Computed values

Task: estimate the r2SCAN result for NiCu₂Al₃ [P3̄m1] (remark: doubtful: it includes the strain energy of another functional's geometry).
Answer: ΔE_f -0.4 eV/atom

In experiments on YSb (Fm-3m), the formation enthalpy is -249.3 kJ/mol, or -1.292 eV/atom (powder, high-temperature direct synthesis calorimetry).
Q: What does PBE give for rock-salt YSb [Fm-3m]?
A: The ΔE_f is -1.2 eV/atom.

Q: What does PBE give for Ni₃AuIn₂ [P3̄m1]?
A: The ΔE_f is -0.1 eV/atom.

Task: estimate the PBE+D3(BJ) result for Ga₂B₂N₃P [Pmm2].
Answer: ΔE_f -0.3 eV/atom